1. LiCu2VS4 in P-42m: DFT-LDA (remark: doubtful) ⟨ε_∞⟩ 6.021, long-wavelength refractive index n_∞ averaged over polarisation directions 2.454
2. open-framework Si (Si24) in Cmcm: GFN1-xTB (tight binding) volume per atom 23.7 Å3/atom; vs lab value: Si (Fd-3m): volume = 20.02 Å³/atom (300 K, diffraction)
3. CaSc2ZrO6 in R-3: r2SCAN meta-GGA theoretical E_g (direct) 4.873 eV
4. LaYPd2 in Fm-3m, on the lattice of LaYAg2: DFT (PBEsol) near-Fermi-level density of states (DOS, window half-width ≈ 0.2 eV) 0.742 states/eV per atom, average v_F 5.371 10⁵ m/s, direction-averaged ω_p 5.026 eV, mean ρ_0 × λ over crystal directions 11.45 10⁻¹⁶ Ω m²
5. YAg5Sb in P4/mmm: v2-sregTM near-Fermi-level density of states (DOS, window half-width ≈ 0.2 eV) 0.522 states/eV per atom
6. Si4C3Ge in I-42m: DFT (PBEsol) volume per atom 12.5 Å3/atom
7. 2H-VSe2: DFT-LDA (remark: doubtful) volume per atom 18.5 Å3/atom
8. Tl2H2IBr3 in Fmm2: r2SCAN meta-GGA formation energy from the elements -0.67 eV per atom
9. Sc2ZnO4 in R3m, under 8 GPa: r2SCAN meta-GGA lowest optical-branch frequency at the BZ center (negative for an imaginary mode) 95.09 cm⁻¹, lattice thermal conductivity perpendicular to the c axis at 300 K 9.479 W/mK
10. BaMgGeSe4 in P4/nbm: DFT (PBEsol) elastic Debye temperature θ_D 173.7 K
11. ordered YInSe1.5S1.5 in Cm: r2SCAN+D3(BJ)-ATM harmonic mean of the directional hole effective masses 0.649 mₑ, mixing energy relative to YInSe3 and YInS3 in the P3m1 structure 3.921 meV per atom
12. Ba2ZrSnO6 in Fm-3m: SevenNet-0 (machine-learned potential) formation energy from the elements -2.78 eV per atom
13. K2Ti2O5 in C2/m: HSE06 hybrid DFT theoretical E_g (direct) 5.064 eV
14. ordered Sc0.5In0.5N in P2/m: PET-OMAD-S (machine-learned potential) volume per atom 11.9 Å3/atom
15. LuNbO4 in P2_1/c: MVS harmonic mean of the directional hole effective masses 0.948 mₑ
16. WNbRuCu in P2/m: DFT (PBEsol) formation energy from the elements 0.08 eV per atom